| compound | space group | method | remark | result | measured |
|---|---|---|---|---|---|
| Be8Al8MoSi7N24 | P1 | r²SCAN | the magnetic order is undecided | largest atomic moment 0.91 μB; magnetisation 0.05 T; lead of parallel spins over the best other order 0.0 meV per magnetic atom | - |
| Ti8Pb | I4/mmm | r²SCAN | the magnetic order is undecided | largest atomic moment 0.57 μB; magnetisation 0.00 T; size of the spin polarisation at Fermi level 0.00 %; lead of parallel spins over the best other order -3 meV per magnetic atom | - |
| Y8Sc7CrO24 | P-1 | r2SCAN0 | the magnetic order is undecided | largest atomic moment 2.47 μB; magnetisation 0.07 T; lead of parallel spins over the best other order 0.0 meV per magnetic atom | - |
| B4 Fe2 V1 | Immm | r²SCAN | - | largest atomic moment 2.15 μB; magnetisation 0.00 T; size of the spin polarisation at Fermi level 0.00 %; lead of parallel spins over the best other order -21 meV per magnetic atom | - |
| Mn5 Ti4 V3 | Amm2 | r²SCAN | - | largest atomic moment 2.53 μB; magnetisation 0.28 T; size of the spin polarisation at Fermi level 2 % | - |
| Ce6 O12 Pu1 | R-3 | r²SCAN | - | largest atomic moment 3.68 μB; magnetisation 0.32 T; size of the spin polarisation at Fermi level 100 %; lead of parallel spins over the best other order 6 meV per magnetic atom | - |
| Al1 Eu1 F5 | Immm | r²SCAN | the magnetic order is undecided | largest atomic moment 6.74 μB; magnetisation 0.78 T; lead of parallel spins over the best other order 0.0 meV per magnetic atom | - |
| Ag1 Ca7 O16 V8 | C2 | r²SCAN | the magnetic order is undecided | largest atomic moment 2.16 μB; magnetisation 0.03 T; lead of parallel spins over the best other order -136 meV per magnetic atom | - |
| Lu1 Mn4 Sc3 Si4 | Pm | r²SCAN | - | largest atomic moment 3.44 μB; magnetisation 0.00 T; size of the spin polarisation at Fermi level 0.00 %; lead of parallel spins over the best other order -126 meV per magnetic atom | - |
| Co2 La2 Te1 | P63/mmc | r²SCAN | the magnetic order is undecided | largest atomic moment 1.75 μB; magnetisation 0.21 T; size of the spin polarisation at Fermi level 26 %; lead of parallel spins over the best other order 1 meV per magnetic atom | - |
| B3 La1 Ni1 O7 | Cmme | r2SCAN+U | - | largest atomic moment 1.68 μB; magnetisation 0.00 T; lead of parallel spins over the best other order -5 meV per magnetic atom | - |
| Cu1 O3 Sr2 | Immm | r²SCAN | - | largest atomic moment 0.46 μB; magnetisation 0.00 T; lead of parallel spins over the best other order -75 meV per magnetic atom | ordered moment 0.06 μB (orthorhombic chain cuprate, single crystal, for Cu, muon spin rotation and neutron diffraction) |
| Ir1 O6 Pb2 | Pbcn | r²SCAN | - | largest atomic moment 0.47 μB; magnetisation 0.00 T; size of the spin polarisation at Fermi level 0.00 %; lead of parallel spins over the best other order -28 meV per magnetic atom | - |
| B2 Co1 Fe1 | P21/m | r²SCAN | - | largest atomic moment 1.88 μB; magnetisation 0.00 T; size of the spin polarisation at Fermi level 0.00 %; lead of parallel spins over the best other order -46 meV per magnetic atom | - |
| Gd1 Na1 O2 | I41/amd | r²SCAN | - | largest atomic moment 6.86 μB; magnetisation 0.00 T; lead of parallel spins over the best other order -6 meV per magnetic atom | - |
| Ru3 V1 | P63/mmc | r²SCAN | - | largest atomic moment 0.52 μB; magnetisation 0.07 T; size of the spin polarisation at Fermi level 12 %; lead of parallel spins over the best other order 8 meV per magnetic atom | - |
| Ho3Co2Ge4 | C2/m | r²SCAN | 4f moments left out | largest atomic moment 1.16 μB; magnetisation 0.00 T; size of the spin polarisation at Fermi level 0.00 %; lead of parallel spins over the best other order -18 meV per magnetic atom | - |
| tetragonal La2CoO4 | I4/mmm | r²SCAN | - | largest atomic moment 2.35 μB; magnetisation 0.00 T; lead of parallel spins over the best other order -80 meV per magnetic atom | La2CoO4 (Cmce): ordered moment 2.9 μB (for Co) |
| Pt3 Ti7 | C2/m | r²SCAN | - | largest atomic moment 0.62 μB; magnetisation 0.00 T; size of the spin polarisation at Fermi level 0.00 % | - |
| Cu1 O8 V3 | C2/m | r2SCAN+rVV10 | - | largest atomic moment 0.70 μB; magnetisation 0.00 T; lead of parallel spins over the best other order -106 meV per magnetic atom | - |
| Ag11CuV12F72 | C2/m | r²SCAN | the magnetic order is undecided | largest atomic moment 0.53 μB; magnetisation 0.00 T | - |
| Sr7NiRu8F48 | P1 | r²SCAN | the magnetic order is undecided | largest atomic moment 1.72 μB; magnetisation 0.19 T; lead of parallel spins over the best other order 0.0 meV per magnetic atom | - |
| Co1 Mn1 | P4/mmm | r²SCAN | the magnetic order is undecided | largest atomic moment 3.66 μB; magnetisation 0.46 T; size of the spin polarisation at Fermi level 87 % | - |
| LaCo8Si5 | I4/mcm | r²SCAN | - | largest atomic moment 1.63 μB; magnetisation 0.60 T; size of the spin polarisation at Fermi level 70 %; lead of parallel spins over the best other order 4 meV per magnetic atom | - |
| Fe7 Ni5 | P4/mmm | r²SCAN | - | largest atomic moment 3.02 μB; magnetisation 1.99 T; size of the spin polarisation at Fermi level 61 %; lead of parallel spins over the best other order 40 meV per magnetic atom | - |
| Ti4NiBi2 | I4/mcm | r²SCAN | - | largest atomic moment 0.50 μB; magnetisation 0.00 T; size of the spin polarisation at Fermi level 0.00 %; lead of parallel spins over the best other order -13 meV per magnetic atom | - |
| Cu3 Ir4 O12 | Im-3 | r²SCAN | the magnetic order is undecided | largest atomic moment 0.43 μB; magnetisation 0.30 T; size of the spin polarisation at Fermi level 10 %; lead of parallel spins over the best other order 0.0 meV per magnetic atom | - |
| F48 Hf8 Sb1 Zn7 | P-1 | r²SCAN | the magnetic order is undecided | largest atomic moment 0.18 μB; magnetisation 0.01 T | - |
| MgHf2Ni9 | P4/mmm | r²SCAN | - | largest atomic moment 0.55 μB; magnetisation 0.10 T; size of the spin polarisation at Fermi level 71 %; lead of parallel spins over the best other order 5 meV per magnetic atom | - |
| MoSb3C8N8H20F24 | P1 | r2SCAN+rVV10 | the magnetic order is undecided | largest atomic moment 0.51 μB; magnetisation 0.02 T; lead of parallel spins over the best other order 0.0 meV per magnetic atom | - |
| Se4 Ti3 | C2/m | r²SCAN | the magnetic order is undecided | largest atomic moment 0.77 μB; magnetisation 0.00 T; size of the spin polarisation at Fermi level 0.00 % | - |
| Bi1 Ti7 | I4/mmm | r2SCAN+rVV10 | - | largest atomic moment 1.20 μB; magnetisation 0.00 T; size of the spin polarisation at Fermi level 0.00 %; lead of parallel spins over the best other order -54 meV per magnetic atom | - |